formula & space group & case & experiment & functional & remark & net magnetic moment [μB/atom] \\
\hline
Li2MnF6 & P-31c & +4.5% uniaxial strain along [0001], other dimensions held & - & PBE & - & 0.33 \\
AlAuMn$_{2}$ & Pmmm & +1.5% biaxial strain in (001), no Poisson relaxation & - & PBE & - & 1.61 \\
InMn$_{2}$La$_{2}$ & P4/mbm & - & - & PBE & - & 1.12 \\
GaCo$_{3}$N & Pm-3m & - & - & LAK & - & 0.77 \\
Ni$_{3}$FeCa$_{2}$O$_{8}$ & Pc & - & - & PBE+U & - & 0.57 \\
Zn$_{5}$Ce & P6/mmm & - & - & r²SCAN & - & 0.17 \\
MnZnSeS & P3m1 & +1.6% biaxial strain in (0001), no Poisson relaxation & - & PBE & - & 1.25 \\
VLiF$_{3}$ & P6$_{3}$/mmc & - & - & PBEsol & not the ground state & 0.60 \\
LiReSbBi & I4/mmm & - & - & PBEsol & doubtful & 0.04 \\
MnCdAsCl & R3m & (10-10)-plane biaxial strain: -1% & - & PBE & not the ground state & 1.15 \\
ReWS$_{4}$ & P-6m2 & at a pressure of 3 GPa & - & rev-vdW-DF2 & - & 0.00 \\
Rb6FeGe2O8 & P-1 & - & - & r²SCAN & - & 0.23 \\
NdO$_{2}$ (neodymium dioxide) & Fm-3m & at a pressure of 4 GPa & - & rSCAN & - & 0.67 \\
PdFeB$_{2}$ & Amm2 & - & - & r²SCAN & - & 0.45 \\
MoHfSr$_{3}$O$_{7}$ & I4mm & - & - & PBE & doubtful & 0.06 \\
Cr$_{4}$ZnCuO$_{8}$ & I-4m2 & +3.6% biaxial strain in (100), no Poisson relaxation & - & PBEsol & - & 0.01 \\
FeCo & Pm-3m & uniaxial strain ε = +1% along [111] & unstrained Fe0.5Co0.5 (Pm-3m): saturation moment per atom 2.42 μB (magnetization) & LDA & - & 2.15 \\
MnNi4B2Ge & I4/mcm & - & - & PBE & - & 0.34 \\
CoFeB$_{2}$ & P2$_{1}$/m & - & - & PBE & - & 0.26 \\
Ni$_{3}$TiEu$_{2}$ & P-3 & - & - & PBE+U & - & 2.36 \\
SrRuO$_{3}$ (SRO) & P4/mmm & - & SrRuO3 (orthorhombic distorted perovskite (GdFeO3 type), Pnma): saturation moment per atom 0.28 μB (high-field magnetization) & LDA & - & 0.00 \\
Bi$_{6}$V$_{2}$Ca$_{5}$ & Pbam & - & - & PBE & - & 0.27 \\
W3VS7Se & P3m1 & +2% biaxial strain in the (0001) plane & - & PBE & - & 0.07 \\
NiCu$_{5}$Ti$_{4}$ & P4/mmm & - & - & PBEsol & - & 0.26 \\
Cu$_{3}$Co$_{5}$ & Fmm2 & (010)-plane biaxial strain: -1% & - & PBEsol & - & 0.99 \\
CrTi5ZrN7 & I4mm & +1.2% shear strain between [001] and [100] & - & r²SCAN & - & 0.17 \\
SnNi$_{2}$P & Pnma & - & - & PBE & - & 0.00 \\
Pt$_{3}$CoHf$_{2}$Si$_{4}$ & C222 & - & - & LDA & doubtful: the smearing may have much effect on the result & 0.02 \\
VW$_{2}$HfO$_{8}$ & P-4m2 & - & - & WC & - & 0.12 \\
Mg10PdNi3 & P63/mmc & - & - & PBE & - & 0.00 \\
Cu$_{3}$Co & Fm-3m & - & - & PBE & - & 0.39 \\
OsZrSr$_{2}$O$_{6}$ & P4/mmm & - & - & rSCAN & - & 0.20 \\